Compound; Space group; Case; Theory; Result; observed
Rh₂CuAl intermetallic; P4/mmm; on the lattice of Pt2CuAl; r²SCAN; "electronic DOS in a window of about ±0.2 eV centered on the Fermi energy 1.149 states/eV per atom; average band velocity magnitude at EF 2.846 10⁵ m/s"; -
CsCl-type TiRu; -; -; PBEsol; "electronic DOS in a window of about ±0.2 eV centered on the Fermi energy 0.268 states/eV per atom; average band velocity magnitude at EF 6.644 10⁵ m/s; directionally averaged bare plasma frequency 4.945 eV; ⟨ρλ⟩ (orientational average) 14.67 10⁻¹⁶ Ω m²"; -
TiTaZrAl₅ intermetallic; P4/mmm; -; r²SCAN; electronic DOS in a window of about ±0.2 eV centered on the Fermi energy 0.384 states/eV per atom; -
AgZn; Fd-3m; -; r²SCAN; "electronic DOS in a window of about ±0.2 eV centered on the Fermi energy 0.238 states/eV per atom; average band velocity magnitude at EF 14.69 10⁵ m/s"; -
Ti₂HfC₂N; I4mm; on the lattice of Ti2VC2N; PBEsol; "electronic DOS in a window of about ±0.2 eV centered on the Fermi energy 0.242 states/eV per atom; directionally averaged bare plasma frequency 5.422 eV; basal-plane Drude plasma energy ħω_p 5.334 eV; ωp ∥ c 5.595 eV; ⟨ρλ⟩ (orientational average) 11.38 10⁻¹⁶ Ω m²; ρ0λ within the basal plane 11.69 10⁻¹⁶ Ω m²"; -
Cu₂Al₃ intermetallic; P-3m1; -; PBE; electronic DOS in a window of about ±0.2 eV centered on the Fermi energy 0.245 states/eV per atom; -
gamma-titanium aluminide; -; at 2 GPa; PBEsol; "electronic DOS in a window of about ±0.2 eV centered on the Fermi energy 0.897 states/eV per atom; average band velocity magnitude at EF 3.711 10⁵ m/s; directionally averaged bare plasma frequency 4.973 eV; basal-plane Drude plasma energy ħω_p 5.146 eV; ωp ∥ c 4.606 eV; ⟨ρλ⟩ (orientational average) 8.538 10⁻¹⁶ Ω m²"; -
Ba2N; R-3m; -; PBE; "electronic DOS in a window of about ±0.2 eV centered on the Fermi energy 0.614 states/eV per atom; average band velocity magnitude at EF 2.806 10⁵ m/s"; -
rock-salt scandium monosulfide; Fm-3m; -; r²SCAN; "electronic DOS in a window of about ±0.2 eV centered on the Fermi energy 0.516 states/eV per atom; average band velocity magnitude at EF 7.482 10⁵ m/s; VRH shear modulus G 59.13 GPa; E_VRH 149.8 GPa; single-crystal elastic constant C11 254.1 GPa; single-crystal elastic constant C12 33.52 GPa"; -
L11 NiCu; -; -; PBEsol; "electronic DOS in a window of about ±0.2 eV centered on the Fermi energy 0.852 states/eV per atom; average band velocity magnitude at EF 3.478 10⁵ m/s; VRH shear modulus G 82.78 GPa; E_VRH 218.1 GPa; single-crystal elastic constant C11 345.2 GPa; single-crystal elastic constant C12 138.5 GPa"; Cu0.5Ni0.5 (alloy, Fm-3m): Young's modulus = 200 GPa (film, homogeneous annealed foil, (111) texture, in-plane, microtensile test)
MoP (molybdenum phosphide); P-6m2; at 6 GPa; vdW-DF-C09; "electronic DOS in a window of about ±0.2 eV centered on the Fermi energy 0.367 states/eV per atom; average band velocity magnitude at EF 6.525 10⁵ m/s"; -
TaNbN; P3m1; -; r²SCAN; "electronic DOS in a window of about ±0.2 eV centered on the Fermi energy 0.406 states/eV per atom; average band velocity magnitude at EF 6.274 10⁵ m/s; VRH shear modulus G 116.0 GPa; E_VRH 304.4 GPa; single-crystal elastic constant C11 436.1 GPa; single-crystal elastic constant C12 130.2 GPa"; -
hexagonal rhenium diboride; -; at 4 GPa; revPBE; electronic DOS in a window of about ±0.2 eV centered on the Fermi energy 0.208 states/eV per atom; -
niobium vanadium boride (NbVB); P3m1; on the lattice of NbVC; r²SCAN; "electronic DOS in a window of about ±0.2 eV centered on the Fermi energy 0.617 states/eV per atom; average band velocity magnitude at EF 3.890 10⁵ m/s; directionally averaged bare plasma frequency 4.715 eV; basal-plane Drude plasma energy ħω_p 5.186 eV; ωp ∥ c 3.593 eV; ⟨ρλ⟩ (orientational average) 9.446 10⁻¹⁶ Ω m²"; -
LuAuGe; P63mc; on the lattice of LaAuGe; PBE; electronic DOS in a window of about ±0.2 eV centered on the Fermi energy 0.314 states/eV per atom; -
TiTaIr₂ intermetallic; P4/mmm; -; PBE; "electronic DOS in a window of about ±0.2 eV centered on the Fermi energy 0.647 states/eV per atom; average band velocity magnitude at EF 4.206 10⁵ m/s"; -
BP (boron phosphide); P-6m2; -; WC; "electronic DOS in a window of about ±0.2 eV centered on the Fermi energy 0.302 states/eV per atom; average band velocity magnitude at EF 14.30 10⁵ m/s"; -
Li₃Ga₂ intermetallic; R-3m; +1.8% shear strain between [0001] and [11-20]; PBEsol; "electronic DOS in a window of about ±0.2 eV centered on the Fermi energy 0.184 states/eV per atom; directionally averaged bare plasma frequency 5.654 eV; ⟨ρλ⟩ (orientational average) 15.22 10⁻¹⁶ Ω m²; strain energy Es 0.418 meV atom⁻¹; τ 0.516 GPa"; -
Ir (iridium); -; +3% biaxial strain in the (001) plane; optB86b-vdW; "electronic DOS in a window of about ±0.2 eV centered on the Fermi energy 1.022 states/eV per atom; average band velocity magnitude at EF 7.227 10⁵ m/s; directionally averaged bare plasma frequency 10.11 eV; basal-plane Drude plasma energy ħω_p 10.23 eV; ωp ∥ c 9.866 eV; ⟨ρλ⟩ (orientational average) 3.791 10⁻¹⁶ Ω m²"; Ir (Fm-3m): product of resistivity and mean free path = 3.8 10⁻¹⁶ Ω m² (film, 295 K, by Fuchs' model, Fuchs-Sondheimer fit of resistivity against thickness)
NiCuAl intermetallic; P3m1; -; PBEsol; "electronic DOS in a window of about ±0.2 eV centered on the Fermi energy 0.541 states/eV per atom; average band velocity magnitude at EF 4.845 10⁵ m/s; VRH shear modulus G 59.45 GPa; E_VRH 157.8 GPa; single-crystal elastic constant C11 232.7 GPa; single-crystal elastic constant C12 108.3 GPa"; -
LiGa₂ intermetallic; Fm-3m; -; PBE; "electronic DOS in a window of about ±0.2 eV centered on the Fermi energy 0.389 states/eV per atom; average band velocity magnitude at EF 11.60 10⁵ m/s; VRH shear modulus G 7.13 GPa; E_VRH 20.04 GPa; single-crystal elastic constant C11 42.25 GPa; single-crystal elastic constant C12 31.95 GPa"; -
Mo₂PtCu intermetallic; P4mm; -; PBEsol; "electronic DOS in a window of about ±0.2 eV centered on the Fermi energy 0.740 states/eV per atom; average band velocity magnitude at EF 2.765 10⁵ m/s"; -
ruthenium tungsten nitride (RuWN); P4/nmm; on the lattice of ZrWN; LDA; electronic DOS in a window of about ±0.2 eV centered on the Fermi energy 0.911 states/eV per atom; -
fluorite-type cobalt disilicide; -; -3% uniaxial strain along [001], other dimensions held; optB88-vdW; "electronic DOS in a window of about ±0.2 eV centered on the Fermi energy 0.342 states/eV per atom; average band velocity magnitude at EF 7.421 10⁵ m/s; strain energy Es 8.583 meV atom⁻¹; σ (uniaxial, tension positive) -7.420 GPa"; -